Calculated properties

Within DD-r²SCANH, C4H10N2O4 (P212121) is found to have a calculated band gap Eg of 9.11 eV. Experimentally, C4H10N2O4 (P212121) has an optical gap of 5.1 eV (single crystal, UV-vis absorbance and diffuse reflectance edge).

AlInSrS4 (P4/nbm) was studied in PBEsol, where its calculated band gap Eg equals 2.03 eV.

stannite-type ZnCu2GeS4 (under +4.5% shear between [001] and [100]) was studied in HSE06, where its calculated band gap Eg equals 1.65 eV. In experiments on unstrained ZnCu2GeS4 (stannite, I-42m), the band gap is 2.25 eV (300 K, direct).

Within PBEsol+SOC, SnCu8Ge (P422) (+1% axial strain along [110] at fixed cross-section) is found to have a calculated band gap Eg of 0.00 eV.

PbCoMn2 (F-43m) was studied in r2SCAN, where its calculated band gap Eg equals 0.00 eV.

Ti2VS4Te2 (P3m1) (on the lattice of W2VS4Te2) was studied in optPBE-vdW, where its calculated band gap Eg equals 0.00 eV.

Within r2SCAN, Ca5S4Se (C2/m) is found to have a calculated band gap Eg of 2.67 eV.

Within PBEsol, HgZr4Hf (P4/mmm) is found to have a calculated band gap Eg of 0.00 eV.

Within HSE06, Bi2O2Se (I4/mmm) (-0.8% uniaxial strain along [100]) is found to have a calculated band gap Eg of 1.14 eV.

MoCs2F6 (P-3m1) was studied in HSE06, where its calculated band gap Eg equals 2.25 eV.

Within HSE06, LuVO3 (Pnma) (at 5 GPa) is found to have a calculated band gap Eg of 2.38 eV.

Sn4NbTa (I422) (biaxial ε∥ = +4.5%, (110) plane) was studied in HSE06, where its calculated band gap Eg equals 0.00 eV.

AlB2-type CrB2 (P6/mmm) (+1% biaxial strain in the (0001) plane) was studied in HSEsol, where its calculated band gap Eg equals 0.00 eV. Experimentally, unstrained CrB2 (P6/mmm) has a band gap of 0 eV (a metal, no gap).

Zr2NbSiC4 (P3m1) (same cell size and shape as NbTi2SiC4) was studied in HSE06, where its calculated band gap Eg equals 0.00 eV.

Se (R-3m) (8 GPa) was studied in HSE06+D3(BJ), where its calculated band gap Eg equals 0.00 eV. Measurements on Se (hexagonal, P3121) at ambient pressure find a band gap of 1.74 eV (300 K, direct).

Within r²SCAN+rVV10, Au5Ir3 (P4/mmm) (same cell size and shape as Ir3Rh5) is found to have a calculated band gap Eg of 0.00 eV.

Within HSE06, Ni4Ti3 (I4/mmm) (same cell size and shape as Ti3Pd4) is found to have a calculated band gap Eg of 0.00 eV.

Within DSH, rock-salt YN (under +2.25% shear between [001] and [110]) is found to have a calculated band gap Eg of 1.13 eV. Experimentally, unstrained YN (Fm-3m) has a band gap of 1.5 eV.

Mg2Sb2O7 (P-1) was studied in DSH, where its calculated band gap Eg equals 5.07 eV.

Within HSE06, InGaRu4Sc2 (P4/mmm) is found to have a calculated band gap Eg of 0.00 eV.

Within TASK, orthorhombic TaBiO4 is found to have a calculated band gap Eg of 4.30 eV. In the lab, TaBiO4 (phase not stated) shows a band gap of 2.6 eV.

Within r²SCAN+D3(BJ), C8H7Cl4N2O2 (P21/m) is found to have a calculated band gap Eg of 0.00 eV.

Within vdW-DF3-opt1, RhCrTe (Cmcm) (4 GPa) is found to have a calculated band gap Eg of 0.00 eV.

Within optB86b-vdW, Ti2PtCuAl2 (P-6m2) (-2.4% uniaxial strain along [1-100]) is found to have a calculated band gap Eg of 0.00 eV.